lanthanum nitride LaN2 (I4/mmm, tetragonal) | r2SCAN+D4 | volume: 14.3 Å³ per atom
KAgO2 (C2/c), +1% biaxial strain in the (001) plane | r2SCAN | volume: 20.0 Å³ per atom
Cu2CdSnSSe3 (Cm, monoclinic), +2% uniaxial strain along [010] | r2SCAN | volume: 23.8 Å³ per atom
niobium arsenide Nb3As (Pm-3n, cubic) | MACE-MPA-0 (machine-learned potential) | volume: 17.2 Å³ per atom [observed: Nb3As (P42/n): volume = 17.22 Å³/atom (diffraction)]
ZnIn4As4S (R3m, rhombohedral) | GAM | volume: 29.2 Å³ per atom
ordered Ba0.5Ca0.5ZnAg (P-3m1, trigonal) | HSE06 | volume: 26.5 Å³ per atom
ZrTaSi2 (Pmc21) | HSE06 | volume: 16.2 Å³ per atom
Be2Zn3Se4Te (R3m, rhombohedral) | PBEsol | volume: 21.2 Å³ per atom